compound, space group, system, measured, theory, remark, result
YTeCl, -, "two-dimensional structure, using the BiTeCl cell parameters", -, DFT (r2SCAN), doubtful, ionisation energy 6.53 eV
hexagonal ZrRbBr3, P6_3/mmc, -, -, DFT (r2SCAN), -, calculated VBM–CBM gap 0.00 eV
tetragonal Cu5Co, P4/mmm, -, -, EAM (force field), without LO-TO splitting, highest Γ-point phonon frequency 287 cm⁻¹
tetragonal MnMgSe2, P-4m2, -, -, DFT-PBEsol, -, effective mass of electrons 1.82 m_e
monoclinic TaHf2Te6, C2/m, -, -, r²SCAN+D3(BJ)-ATM, -, volume 30.4 Å³ per atom
cubic Au2Se, Pn-3m, -, -, hybrid DFT (HSE06), -, bulk modulus B 59 GPa
trigonal Cd2Cr4CAs, P-3m1, -, -, DFT-PBEsol, not the ground state; doubtful, ΔHf 0.23 eV per atom
rhombohedral Cr2Sr3O8, R-3m, -0.75% strain applied along the [0001] axis, unstrained Cr2Sr3O8 (R-3m): volume = 13.89 Å³/atom (diffraction), DFT-PBEsol, -, volume 13.5 Å³ per atom